{"formula": "Cs2HgSnPo4", "sg": "C2", "xc": "r2SCAN+rVV10", "energy of formation [eV per atom]": -0.56}
{"formula": "ScNi2Si", "sg": "Cmcm", "xc": "r2SCAN meta-GGA", "energy of formation [eV per atom]": -0.73}
{"formula": "NiMo2O6", "sg": "Pbcn", "xc": "r2SCAN+U", "energy of formation [eV per atom]": -1.82}
{"formula": "K2BiAuO4", "sg": "P-1", "xc": "r2SCAN meta-GGA", "energy of formation [eV per atom]": -1.19}
{"formula": "Rh3Se8", "sg": "R-3", "xc": "r2SCAN meta-GGA", "energy of formation [eV per atom]": -0.46}
{"formula": "LiSr2PdH6", "sg": "Fm-3m", "xc": "r2SCAN meta-GGA", "energy of formation [eV per atom]": -0.51}
{"formula": "I2O5", "sg": "P21", "xc": "r2SCAN+D4", "energy of formation [eV per atom]": -0.23, "expt.": "I2O5 (P21/c): formation enthalpy -0.23404 eV/atom (298 K)"}
{"formula": "NbWO3Br5", "sg": "P1", "xc": "vdW-DF3-opt2", "energy of formation [eV per atom]": -1.41}
{"formula": "Na2PdS2", "sg": "Immm", "case": "spin polarization neglected", "xc": "r2SCAN meta-GGA", "energy of formation [eV per atom]": -0.98}
{"formula": "α-CaF2", "xc": "r2SCAN0", "energy of formation [eV per atom]": -4.33, "expt.": "formation enthalpy -1219.6 kJ/mol (fluorite, 298 K)"}
{"formula": "LaIr2B", "sg": "Cmcm", "xc": "r2SCAN meta-GGA", "energy of formation [eV per atom]": -0.73}
{"formula": "Li2Fe3O4(AsO4)", "sg": "Imm2", "xc": "r2SCAN+U", "energy of formation [eV per atom]": -1.77}
{"formula": "CsHoTe2", "sg": "I-42d", "xc": "GGA-PBE", "energy of formation [eV per atom]": -1.21}
{"formula": "CoMnSe2", "sg": "I-42d", "xc": "r2SCAN meta-GGA", "energy of formation [eV per atom]": -0.62}
{"formula": "alpha-MnO(OH)", "xc": "r2SCAN+rVV10", "energy of formation [eV per atom]": -1.75, "expt.": "MnO(OH) (monoclinic, P21/c): formation enthalpy -577 kJ/mol (298 K)"}
{"formula": "PbZrF8", "sg": "I-4m2", "xc": "r2SCAN+rVV10", "energy of formation [eV per atom]": -3.07}
{"formula": "LiHoPtSn", "sg": "F-43m", "xc": "GGA-PBE", "energy of formation [eV per atom]": -0.92}
{"formula": "Y2BeB2O7", "sg": "P-421m", "xc": "HSE06 hybrid DFT", "energy of formation [eV per atom]": -3.18}
{"formula": "BaGa2Se4", "sg": "Cccm", "xc": "HSEsol", "energy of formation [eV per atom]": -1.26}
{"formula": "Y3Sc3NiTe2", "sg": "P-62m", "xc": "GGA-PBE", "energy of formation [eV per atom]": -0.75}
{"formula": "Mn5Sb2F30", "sg": "P-1", "xc": "r2SCAN+U", "energy of formation [eV per atom]": -2.41}
{"formula": "Mn6Ru2Ag", "sg": "I4/mmm", "xc": "r2SCAN meta-GGA", "energy of formation [eV per atom]": -0.09}
{"formula": "Cs3CoF6", "sg": "Fm-3m", "xc": "r2SCAN meta-GGA", "energy of formation [eV per atom]": -2.74}
{"formula": "RbTl2F7", "sg": "I4/mmm", "xc": "r2SCAN meta-GGA", "energy of formation [eV per atom]": -2.19}
{"formula": "ordered K0.5Na0.5MnO2", "sg": "Pmn21", "xc": "r2SCAN+U+rVV10", "energy of formation [eV per atom]": -2.00}
{"formula": "Li3Mg2OsO6", "sg": "C2/m", "xc": "r2SCAN meta-GGA", "energy of formation [eV per atom]": -2.20}
{"formula": "LaIrSi", "sg": "I41md", "xc": "r2SCAN meta-GGA", "energy of formation [eV per atom]": -1.03}
{"formula": "Ti3CoB2", "sg": "Pmm2", "xc": "r2SCAN meta-GGA", "energy of formation [eV per atom]": -0.69}
{"formula": "BaRh2Sb2", "sg": "P4/nmm", "xc": "r2SCAN+rVV10", "energy of formation [eV per atom]": -0.79}
{"formula": "hessite (Ag2Te)", "xc": "r2SCAN+rVV10", "energy of formation [eV per atom]": -0.08, "expt.": "formation enthalpy -37.22 kJ/mol (tabulated standard enthalpy of formation)"}
{"formula": "Li2Mg(CO3)2", "sg": "R3", "case": "spin polarization neglected", "xc": "HSE06 hybrid DFT", "energy of formation [eV per atom]": -1.98}
{"formula": "Cs3CrSe3", "sg": "P63/mcm", "xc": "GGA-PBE", "energy of formation [eV per atom]": -0.85}